Simulation summary

In the lab, TiO2 (Pbcn) shows a = 4.531, b = 5.501, c = 4.906 Å (powder, on the paper's own axes). In the lab, unstrained TiO2 (srilankite, Pbcn) shows a density of 4.37 g/cm³. LDA predicts that columbite titanium dioxide ((100) in-plane biaxial strain of -1%) has a lattice constant a of 4.556 Å, a lattice constant b of 5.392 Å, a lattice constant c of 4.805 Å, a density of 4.494 g/cm³, a mean distance to the nearest neighbour of 1.859 Å and a shortest distance from O to its first shell of neighbours of 1.859 Å. rVV10 predicts that trigonal InAlAs₂ (space group No. 164) (under 2 GPa) has a lattice constant a of 3.977 Å, a lattice constant c of 14.71 Å, a density of 4.807 g/cm³, a mean distance to the nearest neighbour of 2.596 Å, a shortest distance from Al to its first shell of neighbours of 2.415 Å and a longest distance from Al to its first shell of neighbours of 2.415 Å.